Simulation summary

Crystal & Space group & Case & observed & Method & Remark & Result \\
\hline
Sc2HfN & Immm & ε_biax = -2.4% in the (001) plane & - & HSE06 & - & density of states within about 0.2 eV of the Fermi level 0.510 states/eV per atom; mean Fermi velocity 3.643 10⁵ m/s; energy relative to the unstrained cell 21.42 meV/atom; mean in-plane stress, positive in tension -8.088 GPa \\
ScZrRuIr & F-43m & - & - & sX-LDA & - & density of states within about 0.2 eV of the Fermi level 0.217 states/eV per atom \\
SrMg2H6 & P-31m & - & - & LDA & - & mean electron effective mass 0.49 m_e \\
ordered Ga0.8Al0.2As0.6Sb0.4 & R3m & ε_biax = +2.4% in the (10-10) plane & - & PET-OMAD-S+D3(BJ) (machine-learned potential) & without LO-TO splitting & highest zone-center phonon frequency 350 cm-1 \\
SrAg2In & F-43m & - & - & vdW-DF3-opt2 & without LO-TO splitting & highest zone-center phonon frequency 154 cm-1 \\
CdZn3O4 & P-4m2 & +1% uniaxial strain along [001] & - & HSE06 & - & mean transverse strain -0.433 % \\
Mg3VO4 & P2/c & -1.2% biaxial strain in the (100) plane & - & r2SCAN & without LO-TO splitting & highest zone-center phonon frequency 608 cm-1 \\
LuCuGe & P63mc & - & - & BEEF-vdW & - & volume 18.3 Å³/atom \\
Ga2NAs & R3m & at 6 GPa & - & r2SCAN & - & change in volume -5.181 % \\
CuGaSn & Fmmm & - & - & HSE06 & - & density of states within about 0.2 eV of the Fermi level 0.327 states/eV per atom \\
CdSnPAs & I2_12_12_1 & ε_biax = +2% in the (100) plane & - & PBEsol & - & volume 26.8 Å³/atom \\
Sb6WO12 & R-3 & - & - & r2SCAN & doubtful & hole mass (harmonic mean over directions) 1.315 m_e \\
K3La3S3Te2Se & Cm & - & - & r2SCAN+SOC & - & volume 32.9 Å³/atom \\
FrCsPb2F6 & Fm-3m & ε_biax = -2.4% in the (111) plane & - & PBEsol & - & volume 22.1 Å³/atom \\
HfPtPd2 & I4/mmm & - & - & MACE-MPA-0 (machine-learned potential) & - & bulk modulus 182 GPa \\
Bi4O7 & P-1 & - & band gap 1.89 eV (optical gap quoted from earlier work) & r2SCAN-L & - & computed smallest direct gap 1.339 eV \\
β-HfMo2O8 & C2/c & -2% biaxial strain in the (001) plane & - & PBEsol & - & computed band gap 2.90 eV \\
Ga2SiS & I-42d & - & - & r2SCAN & - & lowest optical phonon at the zone centre (negative if imaginary) 85.17 cm⁻¹ \\
W2NbSi6 & Fmmm & - & - & r2SCAN & - & density 8.421 g/cm³; mean distance to the nearest neighbour 2.620 Å; lattice constant a 4.569 Å; lattice constant b 7.920 Å; lattice constant c 13.71 Å; mean distance from the Nb site to its 10 nearest neighbours 2.642 Å \\
Ca2PtSe & P4/mmm & - & - & PET-MAD-S 1.6 (machine-learned potential) & - & volume 25.3 Å³/atom \\
Li2MgGeS2Se2 & C2 & - & - & HSE06 & doubtful & mean electron effective mass 0.31 m_e \\
Ru2GeSi & Fm-3m & - & - & LDA & - & volume 12.7 Å³/atom \\
MgScSe2 & P4/mmm & - & - & PET-OMat-S (machine-learned potential) & - & elastic constant C44 21.28 GPa; Poisson's ratio (Hill average) 0.291; longitudinal speed of sound in a polycrystal 5.041 km/s; transverse speed of sound in a polycrystal 2.738 km/s; elastic Debye temperature 330.3 K \\
Be3MgSeTe3 & R3m & uniaxial [0001] strain of -1.6% & - & r2SCAN & - & energy relative to the unstrained cell 2.205 meV/atom; uniaxial stress, positive in tension -1.861 GPa \\
LaLuCu2O2Se2 & P4mm & - & - & HSE06 & - & computed band gap 2.13 eV \\
Ni7Ge & Fm-3m & - & - & MS-B86bl & - & net magnetic moment 0.45 μB/atom \\
LiHS & Ama2 & on the lattice of LiHSe & - & HSE06 & - & computed band gap 4.59 eV \\
MgSnAs2 & Pna2_1 & - & - & PBEsol & - & lowest optical phonon at the zone centre (negative if imaginary) 41.80 cm⁻¹ \\
MnCo4Ga3 & R-3m & - & - & r2SCAN+rVV10 & - & formation energy -0.25 eV/atom \\
Zr2TiPd2In3 & Amm2 & - & - & HSE06 & doubtful: the cell isn't fully relaxed & net magnetic moment 0.24 μB/atom \\
NaLi2BiBr6 & R-3 & ε_biax = +0.75% in the (0001) plane & - & PBEsol & - & static dielectric constant 10.6 \\
Na3HgF6 & R3 & under an applied pressure of 4 GPa & - & HSE06 & - & volume 13.5 Å³/atom \\